First-principles data

CdHgSeTe (P3m1, trigonal), (11-20) surface, t_film = 9.1 Å | PBE | electron affinity: 4.27 eV
BaSr3S6 (Imm2) | PBEsol+D3(BJ) | volume: 24.2 Å³/atom
spinel Sn3N4 (Fd-3m), neutral N vacancy, 28-atom cell | PBE | mean outward shift of the defect site's first shell of neighbours: 0.004 Å | largest shift of a host atom: 0.153 Å
ZnI2O6 (P3), neutral I vacancy (site 2 of 2), 27-atom cell | PBE+D3(BJ) | computed widest gap near the Fermi level: 1.571 eV | computed gap between filled and empty levels: 0.000 eV [observed: undoped ZnI2O6 (P21): band gap 3.9 eV (powder, optical absorption edge)]
W2GeSi3 (Cm, monoclinic) | PBEsol | density of states within about 0.4 eV of the Fermi level: 0.163 states/eV per atom
AlRu, (110) film, about 8 Å thick, with Zr for the outermost Al | PBEsol | density of states within about 0.2 eV of the Fermi level: 0.746 states/eV per atom
W2Co5Mo (Cmmm, orthorhombic) | MACE-MPA-0 (machine-learned potential) | bulk modulus: 240 GPa
bcc Fe | LDA | density of states within about 0.2 eV of the Fermi level: 0.984 states/eV per atom | mean Fermi velocity: 4.140 10⁵ m/s | spin polarisation near the Fermi level: 40.72 % | largest spin moment on one atom: 2.049 μB [observed: ordered moment 2.2 μB (for Fe, neutron scattering)]
AgPtNi2Cd3Sn3 (Pm, monoclinic) | MACE-MPA-0 (machine-learned potential) | bulk modulus: 76 GPa
pyrite-type ZnSe2 (Pa-3), As substituting for Se, 1 in 16 | PET-OMat-S+D3(BJ) (machine-learned potential) | substitution energy: 0.82 eV
NaMnH4 (Cmmm, orthorhombic), (010) surface, t_film = 10.2 Å | PBEsol | distance between the film's outermost nuclei: 9.163 Å | shortest distance between two atoms: 1.621 Å
TaNbTc2, (110)-oriented film, ca. 9 Å thick, outermost tantalum exchanged for zirconium | PBE | density of states within about 0.2 eV of the Fermi level: 0.943 states/eV per atom
cubic ZnTe | rev-vdW-DF2 | computed band gap: 0.94 eV [observed: band gap 2.26 eV (cubic, 300 K)]
zinc-blende ZnSe (F-43m), (110) surface, 11.9 Å film | HSE06@PBE | ionization potential: 6.34 eV [observed: ionisation energy 6.82 eV ((110) face)]
RuPt (P-6m2, hexagonal), (11-20) surface, t_film = 5.5 Å | vdW-DF-cx | work function: 5.11 eV
stage-2 lithiated graphite (LiC12) | LDA (remark: doubtful: it includes the strain energy of another functional's geometry) | formation energy: -0.03 eV/atom
α-GeSe | HSE06@PBE | computed band gap: 1.11 eV [observed: band gap 1.2 eV (optical)]
YGa2Al3N6 (Cm, monoclinic), neutral Ga-on-Al antisite defect (site 1 of 3), 36-site supercell, all Δμ = 0 relative to the elemental phases | PBE | formation energy: 1.91 eV
YSc (P-6m2, hexagonal), ε_biaxial = -2.4%, strain plane (0001) | PBEsol | lattice constant a: 3.363 Å | lattice constant c: 5.402 Å
Fe2CoNi (P4/mmm, tetragonal), (110) surface, t_film = 8.2 Å | LDA | work function: 4.84 eV
W2MoSi6 (Fmmm, orthorhombic), Ga replacing Si (next to 1 Mo, 5 Si and 4 W), site fraction 1/18 | PET-OMAD-S (machine-learned potential) | substitution energy: 0.59 eV
Ga3AlAs4 (P1, triclinic), neutral As-on-Ga antisite defect (site 1 of 3), 32-site supercell, all Δμ = 0 relative to the elemental phases | PBE+D4 (remark: doubtful: it includes the strain energy of another functional's geometry) | formation energy: 1.89 eV
WMoGe2Si2 (Amm2, orthorhombic), Hf replacing W, 25% Hf doping | r2SCAN | lattice constant a: 4.642 Å | lattice constant b: 4.646 Å | lattice constant c: 8.076 Å | mean distance from the doped site to its 10 nearest neighbours: 2.725 Å | change in volume per atom: 2.174 %
Sr2CuAsO6 (Fm-3m, cubic), In replacing As, site fraction 1/4 | PBEsol | substitution energy: 2.27 eV